SevenNet-0 (machine-learned potential) gives Co-site Ni in WCoSi$_{4}$ (space group No. 123) (1/4 substitution) a substitution energy of 0.3 eV.
rev-vdW-DF2 gives the (10-10) omega-phase Ti surface (18.5 Å thick film) a density of states within about 0.2 eV of the Fermi level of 1.151 states/eV per atom.
DFT-PBE gives the (111) vacancy-ordered double perovskite Cs$_{2}$TeCl$_{6}$ surface (12.1 Å thick film) an ionization potential of 6.3 eV.
LAK gives Ge-site Sb (site 2 of 3) in Ge$_{3}$Si$_{3}$N$_{8}$ (space group No. 6) (1/6 substitution) a theoretical widest gap near the Fermi level of 1.669 eV and a theoretical gap between filled and empty levels of 0.702 eV.
DFT-PBEsol gives the (110) half-Heusler HfPtGe surface (8.6 Å thick film) a theoretical band gap of 0.0 eV.
PBE+D3(BJ) gives SbI3F8 (space group P-1) a mean distance to the nearest neighbour of 2.010 Å and a mean distance from F to its nearest neighbour of 1.931 Å.
DFT-PBEsol gives the (100) surface of marcasite-type RuP2 (space group Pnnm) (7.7 Å film) a mean distance to the nearest neighbour of 2.239 Å, a distance between the film's outermost nuclei of 6.712 Å and a shortest distance between two atoms of 2.207 Å.
WC gives Mn (space group No. 225) (remark: doubtful) a density of states within about 0.2 eV of the Fermi level of 1.477 states/eV per atom and a mean Fermi velocity of 4.014 10⁵ m/s.
DFT (r2SCAN) gives Si substituting for Ge in LaCu2Ge2 (space group I4/mmm) (10% Si) a lattice constant a of 4.216 Å, a lattice constant c of 10.11 Å, a mean distance from the doped site to its 5 nearest neighbours of 2.397 Å and a change in volume per atom of -0.621 %.
r²SCAN+SOC gives a (010)-oriented slab of CaZrSi$_{2}$ (thickness: approx. 8 Å, indexing: ordered cell) a work function of 3.7 eV.
HSE06@PBE gives the (11-20) 2H-ZnS surface (7.7 Å thick film) a theoretical band gap of 3.9 eV. In the lab, bulk ZnS (2H, P63mc) shows a band gap of 3.91 eV (2 K, gap at Gamma).
revPBE predicts that Si-site Ga in Si$_{2}$CGe (space group No. 115) (dopant: Ga, 25%) has a density of states within about 0.4 eV of the Fermi level of 0.130 states/eV per atom.
WC predicts that a neutral H interstitial in Hg2Zn3S5 (space group P1) (30-atom cell, from the pure elements) (remark: doubtful: it includes the strain energy of another functional's geometry) has a formation energy of 2.1 eV.
DFT (r2SCAN) predicts that AgCu$_{2}$Sn (space group No. 11) has a density of states within about 0.2 eV of the Fermi level of 0.242 states/eV per atom.
DFT (LDA) gives LiF (space group Fm-3m) a mean electronic relative permittivity of 2.083, a long-wavelength refractive index (mean over directions) of 1.443 and a birefringence (extraordinary less ordinary index) of 0.000. As measured, it has an electronic permittivity of 1.96 and a refractive index of 1.36 (at 3500 nm).
SevenNet-l3i5+D3(BJ) (machine-learned potential) gives a neutral Ga vacancy in CsGaS2-mC16 (space group C2/c) (32-atom cell, from the pure elements) a formation energy of 3.4 eV.
MACE-MPA-0 (machine-learned potential) predicts that RbBiO$_{3}$ (space group No. 221) has a longitudinal speed of sound in a polycrystal of 4.405 km/s, a transverse speed of sound in a polycrystal of 2.606 km/s and an elastic Debye temperature of 337.1 K.
DFT-PBEsol predicts that the (001) C49 TiSi$_{2}$ surface (space group No. 63) (7.1 Å thick film) has a mean distance to the nearest neighbour of 2.457 Å, a distance between the film's outermost nuclei of 5.538 Å and a shortest distance between two atoms of 2.372 Å.
PET-MAD-S 1.6 (machine-learned potential) gives the (110) rock-salt PbSe surface (space group No. 225) (10.8 Å thick film) a surface energy of 0.5 J/m².
DFT-PBE gives In-site Pb (next to 3 As and 1 P) in In$_{5}$P$_{2}$As$_{3}$ (space group No. 8) (1/15 substitution) a theoretical gap between filled and empty levels of 0.000 eV.
PBE+D3 gives Sn substituting for Ga in In3GaN4 (space group P3m1) (1 in 4) (remark: doubtful: it includes the strain energy of another functional's geometry) a substitution energy of 1.2 eV.
DFT (LDA) predicts that Zn2InGaAl2O8 (space group C2/m) has a volume of 10 Å³ per atom.
r²SCAN+D4 gives the (11-20) BeZn$_{2}$SSe$_{2}$ surface (space group No. 156) (7.6 Å thick film) an ionization potential of 6.1 eV.
DFT (LDA) predicts that the (110) surface of TiMo4 (space group I4/m) (5.0 Å film) has a work function of 3.7 eV.